1. TaRh2B4 in Immm, +0.75% uniaxial deformation along [001]: HISS calculated band gap 0.0 eV
2. Ag2In3Sn in Fmm2: r²SCAN (remark: doubtful: the k-mesh, or the interpolation on it, may be too coarse) highest zone-centre vibration of the computed cell 167.6 cm⁻¹
3. Ga3AlN3P in R3m, (0001) in-plane biaxial strain of +2%: HSE calculated band gap 1.0 eV
4. TlCdFCl2 in P21/m: rVV10 lowest optical phonon at the zone centre (negative if imaginary) 33.44 cm⁻¹
5. ZnAg3Zr4Bi4 in I4mm: GGA-PBEsol calculated band gap 0.0 eV
6. cubic AlP, +1% uniaxial deformation along [110]: mTASK calculated band gap 2.7 eV [experiment: unstrained AlP (F-43m): band gap 2.45 eV (300 K, indirect absorption edge)]
7. Ti5TaN6 in P-3m1: GFN1-xTB (tight binding) volume 9 Å³ per atom
8. PbSnS2 in P4/nmm: GGA-PBEsol density 6.571 g/cm³, mean distance to the nearest neighbour 2.866 Å, lattice constant a 4.110 Å, lattice constant c 11.67 Å, mean distance from the Pb site to its 6 nearest neighbours 2.928 Å [experiment: PbSnS2 (teallite, Pnma): density 6.36 g/cm³]
9. NaCaAt3 in P63/mmc, under an applied pressure of 1 GPa: GGA-PBEsol (remark: without LO-TO splitting) highest zone-center phonon frequency 251 cm⁻¹
10. BeZn3Se4 in I-42m: SCAN0 calculated smallest direct gap 3.990 eV
11. Ti2NiSi in P4/mmm: HSE (remark: without LO-TO splitting) highest zone-center phonon frequency 378 cm⁻¹
12. ordered In0.75Al0.25As in P3m1, +1.5% biaxial strain in (0001), no Poisson relaxation: r²SCAN (remark: without LO-TO splitting) highest zone-center phonon frequency 345 cm⁻¹
13. La3AlC in Pm-3m: PET-OMat-S (machine-learned potential) volume 28 Å³ per atom
14. Hf3S3Se2Te in P3m1: HSE (remark: doubtful: it includes the strain energy of another functional's geometry) formation energy -1.5 eV per atom
15. ordered Sc1.5Ga0.5YN3 in P-6m2: GGA-PBEsol (remark: without LO-TO splitting) highest zone-center phonon frequency 757 cm⁻¹
16. Ca3BPO3 in P63/mmc: r²SCAN (remark: without LO-TO splitting) highest zone-center phonon frequency 1308 cm⁻¹